Simulation summary

## Zr2CuZn6 (space group P6/mmm)
GGA-PBEsol results
remark: without LO-TO splitting
highest Γ-point phonon frequency: 258 cm⁻¹

## tetragonal palladium monoxide (space group No. 131), under uniaxial strain of +2% in the [001] direction
r²SCAN results
strain energy per atom: 3.224 meV/atom
uniaxial stress (+ tensile, − compressive): 4.154 GPa

## Ag₃CuTi₂ (space group No. 187), +1.5% biaxial strain parallel to (112̄0), zero out-of-plane strain
GGA-PBEsol results
softest optical mode frequency at q = 0 (negative if unstable): 36.60 cm⁻¹

## TaTi3C4 (space group Cmmm)
DFT-LDA results
density of states within about 0.2 eV of the Fermi energy: 0.238 states/eV per atom

## HgAu₂GeS₂Te₂ (space group No. 5)
MACE-MPA-0 (machine-learned potential) results
remark: doubtful: it relaxed to a cell whose proportions differ from the given one's by over 8%; without LO-TO splitting
highest Γ-point phonon frequency: 315 cm⁻¹

## ZrPbO4 (space group I-4m2), on the lattice of ZrSnO4
HSE results
calculated min. direct gap: 4.047 eV

## rhombohedral lanthanum aluminum oxide, +2.25% shear, axes [11̄00] and [112̄0]
r²SCAN results
softest optical mode frequency at q = 0 (negative if unstable): 45.48 cm⁻¹
direction-averaged optical dielectric constant: 4.396
polarization-averaged long-wavelength refractive index: 2.097
expt.: unstrained LaAlO3 (R-3c): refractive index 2 (single crystal, at 611 nm); unstrained LaAlO3 (perovskite, R-3c): electronic permittivity 4.51 (single crystal, FTIR reflectivity with factorized TO-LO fit)

## Ca4N2ClI (space group P-6m2)
r²SCAN results
directionally averaged hole effective mass (harmonic mean): 0.796 m_e

## Ge₄S₂SeTe (space group No. 8)
LDA (VWN) results
calculated min. direct gap: 0.329 eV

## Ag₂BeSiS₄ (space group No. 82), cell parameters taken from BeAg₂GeS₄
HSE results
calculated electronic band gap: 3.3 eV

## B-Ta2O5 (space group C2/c)
GGA-PBEsol results
atomic volume: 12 Å³ per atom
expt.: Ta2O5 (Pmmm): volume 12.73 Å³/atom (diffraction)

## LaCr2Ge2C (space group P4/mmm)
LDA+SOC results
density of states within about 0.4 eV of the Fermi energy: 0.818 states/eV per atom
maximum site-projected spin moment: 0.997 μ_B
maximum absolute m_orb over all atomic sites: 0.001 μ_B

## Sn₂MoHfS₈ (space group No. 12)
r²SCAN results
density of states within about 0.4 eV of the Fermi energy: 0.434 states/eV per atom

## GaSbO₃ (space group No. 160)
r²SCAN results
atomic volume: 13 Å³ per atom

## MnLiCsTe₂ (space group No. 119)
GGA-PBEsol results
remark: not the ground state
net magnetization: 1.0 μB/atom

## Al₂CoY (space group No. 63)
PET-OMat-S (machine-learned potential) results
softest optical mode frequency at q = 0 (negative if unstable): 113.7 cm⁻¹

## Al₆NbTa (space group No. 123), cell parameters taken from TaNbW₆
BEEF-vdW results
density of states within about 0.2 eV of the Fermi energy: 1.066 states/eV per atom

## wurtzite aluminium arsenide (space group No. 186), under uniaxial strain of -2.4% in the [0001] direction
PET-MAD-S 1.6 (machine-learned potential) results
atomic volume: 23 Å³ per atom
expt.: unstrained AlAs (F-43m): volume 22.67 Å³/atom (diffraction)

## TiBaP₂O₈ (space group No. 164)
GGA-PBEsol results
atomic volume: 14 Å³ per atom

## Sc₄PSb₃ (space group No. 65)
HSE results
E_form: -1.2 eV per atom

## Cd₃PbSe₄ (space group No. 121)
r²SCAN results
direction-averaged optical dielectric constant: 6.585
polarization-averaged long-wavelength refractive index: 2.566

## Y₂NS (space group No. 194), cell parameters taken from Sc₂NS
GGA-PBEsol results
density of states within about 0.2 eV of the Fermi energy: 0.290 states/eV per atom

## Al₃PdZr₂ (space group No. 166), under uniaxial strain of -1.5% in the [11̄00] direction
r²SCAN results
density of states within about 0.2 eV of the Fermi energy: 0.870 states/eV per atom
strain energy per atom: 2.688 meV/atom
uniaxial stress (+ tensile, − compressive): -3.338 GPa

## CuKS (space group No. 187)
r²SCAN results
remark: without LO-TO splitting
highest Γ-point phonon frequency: 245 cm⁻¹